First-principles data

Fe2SeTe [P-6m2] / DFT-LDA / net magnetic moment μ 0.71 Bohr magnetons per atom
L12 Ni3Fe [Pm-3m] / r2SCAN meta-GGA / net magnetic moment μ 1.31 Bohr magnetons per atom [experimental value: saturation moment per atom 1.2 μB (Cu3Au type, ordered, approximate)]
KFeZrF7 [Cmcm] / PBE+U / net magnetic moment μ 0.40 Bohr magnetons per atom
O6 Ru1 Sr2 Zr1 [I4/m], +1.5% equibiaxial strain in (001) / r2SCAN meta-GGA / net magnetic moment μ 0.20 Bohr magnetons per atom
O6 Pb1 Ru2 Sr1 [I-42m] / GGA-PBE / net magnetic moment μ 0.35 Bohr magnetons per atom
PrVO3 [Pm-3m] / SCAN / net magnetic moment μ 0.80 Bohr magnetons per atom
MnSnNP [P3m1] / GGA-PBE / net magnetic moment μ 0.54 Bohr magnetons per atom
Co1 Fe1 Ni1 Pt1 [Pmmm], strained +1.8% in shear between [001] and [010] / GGA-PBEsol / net magnetic moment μ 1.38 Bohr magnetons per atom [experimental value: unstrained Co1 Fe1 Ni1 Pt1 (alloy, Fm-3m): saturation moment per atom 1.452 μB (50 K, isothermal magnetization)]
Br3 V1, sheet, in-plane strain: +1%, biaxial / HSE06 hybrid DFT / net magnetic moment μ 0.50 Bohr magnetons per atom
B1 Fe1 Ni1 [Ima2], +3.6% equibiaxial strain in (001) / GGA-PBEsol / net magnetic moment μ 0.72 Bohr magnetons per atom
Co1 Fe2 Mn1 [R3m] / LAK / net magnetic moment μ 2.56 Bohr magnetons per atom
Ti2AgCu3Al2 [Pm], -4.5% biaxial strain in the (010) plane / DFT-LDA / net magnetic moment μ 0.00 Bohr magnetons per atom
C4 Cr3 V1 [Pmmm] / r2SCAN meta-GGA / net magnetic moment μ 0.73 Bohr magnetons per atom
Co1 Ru5 [P-3m1], +3% equibiaxial strain in (0001) / GGA-PBE / net magnetic moment μ 0.19 Bohr magnetons per atom
S6 Ti1 Zr2 [Immm] / r2SCAN meta-GGA / net magnetic moment μ 0.02 Bohr magnetons per atom
C6 Fe22 In1 [Fm-3m] / GGA-PBE / net magnetic moment μ 1.55 Bohr magnetons per atom